Calculations on the strontium gallium oxide Sr3Ga2O6 (Cmc2_1, #36) (bands: hse06, direction: fastest, kelvin: 300, field: 20, length: 50) with ensemble Monte Carlo (on r2SCAN's valleys corrected by HSE06) yield a maximum electron drift velocity of 1.79 10⁷ cm/s, an applied field needed to bring electrons to 90% of their highest drift velocity of 480 kV/cm, an electron drift velocity at 20 kV/cm of 0.135 10⁷ cm/s, an average energy per electron in an electric field of 20 kV/cm of 0.041 eV, an electron ⟨v⟩ over the first 50 nm travelled at F = 20 kV/cm of 0.13 10⁷ cm/s and a Monte Carlo electron mobility along the field of 70 cm²/Vs.

Calculations on SrGeO3 (strontium germanate) (P2_1/c, #14) with r2SCAN meta-GGA yield a volume of 14.8 Å3/atom. As measured, SrGeO3 (C2/c) has a volume of 15.91 Å³/atom (293 K, diffraction).

Calculations on the TlSb3S5 (10-1) surface (P2_1/c, #14) with r2SCAN+rVV10 yield a surface energy γ of 0.28 J m-2.

With r2SCAN+rVV10, we obtain for Ca3Ge2As4 (P2_1/c, #14) a G of 37 GPa and a modulus of elasticity in tension of 91 GPa.

Calculations on Sc2GeI2 (R-3m, #166) with r2SCAN+D4 yield a formation energy from the elements of -1.26 eV per atom.

With r2SCAN+rVV10, we obtain for the gallium aluminum phosphide GaAl2P3 (P3m1, #156) (temperature: 300) a lattice thermal conductivity along the most conductive direction at 300 K (BTE, r2SCAN) of 59.13 W m-1 K-1, a mean κ_lat at 300 K with no phonon–isotope scattering (r2SCAN phonon BTE) of 53.19 W m-1 K-1, a relative weight of four-phonon processes in the scattering of heat-conducting phonons at 300 K (r2SCAN Boltzmann transport) of 6.4 %, a phonon MFP at 50% of cumulative κL at 300 K from the Boltzmann transport equation with r2SCAN of 248.2 nm, a r2SCAN phonon thermal conductivity in the a direction at 300 K from Boltzmann transport theory of 59.13 W m-1 K-1 and a component of the lattice thermal conductivity tensor along b at 300 K (DFT-r2SCAN, BTE) of 59.13 W m-1 K-1.

Calculations on the magnesium cadmium selenide MgCdSe2 (Pna2_1, #33) (temperature: 300) with r2SCAN meta-GGA yield a lattice thermal conductivity along the most conductive direction at 300 K (BTE, r2SCAN) of 5.23 W m-1 K-1, a mean κ_lat at 300 K with no phonon–isotope scattering (r2SCAN phonon BTE) of 4.88 W m-1 K-1, a relative weight of four-phonon processes in the scattering of heat-conducting phonons at 300 K (r2SCAN Boltzmann transport) of 17.5 %, a phonon MFP at 50% of cumulative κL at 300 K from the Boltzmann transport equation with r2SCAN of 122.0 nm, a r2SCAN phonon thermal conductivity in the a direction at 300 K from Boltzmann transport theory of 4.44 W m-1 K-1 and a component of the lattice thermal conductivity tensor along b at 300 K (DFT-r2SCAN, BTE) of 4.63 W m-1 K-1.

With PBEsol, with the gap widened to HSE06's, we obtain for the rubidium thallium niobium oxide RbTl2NbO4 (Imm2, #44) a high-frequency dielectric constant with the band gap corrected to the HSE06 value of 3.6 and a static relative permittivity εr with the bandgap opened to match HSE06 of 11.4.

With r2SCAN+U, we obtain for KNi3(PO4)(P2O7) (P21/c) a formation energy from the elements of -2.17 eV per atom.

Calculations on the lithium hafnium phosphide Li2HfP2 (P-3m1, #164) with r2SCAN+rVV10 yield a net spin moment of 0.00 μB/atom.

Calculations on TiCrLaCaO6 (Cm, #8) with derived from displacements and Berry phases for the dielectric response (r2SCAN) yield an ω_min of the polar optical modes of 84 cm^-1.

Calculations on the sodium niobium oxide NaNb2O4 (Imm2, #44) with r2SCAN, from the Fermi surface yield an average plasma frequency of 2.40 eV.

With Boltzmann equation in the hybrid HSE06, we obtain for alpha-copper(II) iodate an off-diagonal fraction κOD/κL at 300 K from phonon Boltzmann transport at the HSE06 level of 24.69 % and an average phonon broadening relative to mode frequency at 300 K from the BTE with the HSE06 hybrid functional of 3.78 %.

With r2SCAN+rVV10, we obtain for the (111) surface of Y4BiTe7 (P-4m2) a surface energy γ of 0.51 J m-2.

Calculations on InS (indium monosulfide) (P6_3/mmc, #194) with HSE06 hybrid DFT yield a calculated smallest direct gap of 1.70 eV and a calculated band-gap energy (incl. SOC) of 1.70 eV. Measurements on InS (Pnnm) find a smallest direct gap of 2.45 eV (single crystal, 290 K, electroreflectance). Measurements on InS (orthorhombic, Pnnm) find a band gap of 2.11 eV (single crystal, 10 K, optical absorption).

With r2SCAN meta-GGA, we obtain for Ba2Te (R-3m) a maximum local moment m_max of 0.06 μB, a volume magnetization μ0M of 0.00 T, an abs(P(EF)) of 0.00 % and an E(lowest non-FM order) − E(FM) of -14 meV per magnetic atom.

With r2SCAN meta-GGA, we obtain for the praseodymium ruthenium silicide PrRuSi (Pnma, #62) (remark: 4f moments left out) a net spin moment of 0.00 μB/atom.

Calculations on intermetallic Y5HfIr6 (Cmmm, #65) with r2SCAN meta-GGA yield a compression modulus of 149 GPa.

Calculations on intermetallic Sr2CuGa (Amm2, #38) with G0W0@r2SCAN yield a τe at 2 eV (G₀W₀) of 3.2 fs, an electron IMFP at 2 eV (G0W0) of 1.3 nm, an electron IMFP at 5 eV (G0W0) of 0.5 nm, a G0W0 hole lifetime at 2 eV of 2.7 fs and an inelastic scattering length of holes at 2 eV in the G0W0 approximation of 1.0 nm.

Calculations on intermetallic Ti2Cu3 (I4/mmm, #139) with r2SCAN meta-GGA (remark: the magnetic order is undecided) yield a maximum local moment m_max of 0.48 μB, a volume magnetization μ0M of 0.00 T, an abs(P(EF)) of 0.00 % and an E(lowest non-FM order) − E(FM) of -3 meV per magnetic atom.

Calculations on the calcium tin antimonide CaSn2Sb2 (R-3m, #166) with r2SCAN+rVV10 yield a formation energy from the elements of -0.46 eV per atom.

With HSE06, intrinsic part, bands filled at 300 K, we obtain for chalcopyrite ZnSiSb2 a spin Hall conductivity σSH from the HSE06 hybrid functional of 2 ħ/e S/cm and a SHC for spin along the spin-current direction (HSE06) of 0 ħ/e S/cm.

Calculations on the yttrium indium sulfide YInS3 (Pnma, #62) with HSE06 hybrid DFT yield a volume of 22.0 Å3/atom.

Calculations on Ga2Ag2SeS3 (C2, #5) with phonons at Γ and the response to a field (r2SCAN+rVV10) yield a DC dielectric constant specified in the AMSET settings of 9.4 and an effective energy of the polar optical phonons of 30 meV.

Calculations on the barium cadmium selenide BaCdSe2 (Pnma, #62) with r2SCAN+rVV10 yield a ρ of 5.73 g/cc, a signed distance to the hull of all other phases (positive above) of 22 meV/atom and a cohesive energy per atom of 3.80 eV per atom.

Calculations on NbGeSb (P4/nmm, #129) with Eliashberg theory (on r2SCAN's linear response, with PBEsol's spin-orbit correction) yield a linear specific heat coefficient γel (r2SCAN, incl. any SOC correction) of 1.58 mJ/(mol K²), an anisotropic Eliashberg Tc (r2SCAN, with any spin-orbit correction) of 0.0 K, an electron-phonon coupling strength of 0.13, an isotropic Migdal–Eliashberg critical temperature of 0.0 K, a λep⟨(ħω)²⟩ in r²SCAN, including any correction for spin–orbit coupling of 62 meV² and an Allen-Dynes logarithmic average frequency ωln (r2SCAN, any SOC correction included) of 18.7 meV.

Calculations on the magnesium zirconium carbide MgZr3C2 (P6_3/mmc, #194) with linear response in r2SCAN yield an electron-phonon coupling strength of 0.21.

Calculations on Cu2Mg(PO4)2 (P-1) with r2SCAN+U yield a formation energy from the elements of -2.13 eV per atom.

Calculations on Ca3Ag2Al7 (R-3m) with r2SCAN meta-GGA yield a G of 46 GPa and a modulus of elasticity in tension of 114 GPa.

Calculations on Ta4Nb2C5 (C2/m) with phonons alone in r2SCAN, at 300 K yield a mean free path of conduction electrons at 300 K with the r2SCAN meta-GGA of 5.7 nm.

Calculations on KZn2BO3Cl2 (R32, #155) with r2SCAN meta-GGA yield a G of 15 GPa and a modulus of elasticity in tension of 38 GPa.

Calculations on the zirconium tin oxide ZrSnO3 (R-3, #148) with HSE06+D3 yield a formation energy from the elements of -2.54 eV per atom.